First-principles data

crystal  symmetry  theory  result  experimental value
cubic BN  -  MS2  volume 5.8 Å³/atom  volume = 5.91 Å³/atom (diffraction)
FeKO2  Pbca, orthorhombic  LAK  spin moment of Fe 3.63 μB  ordered moment = 3.91 μB (for Fe, neutron powder diffraction)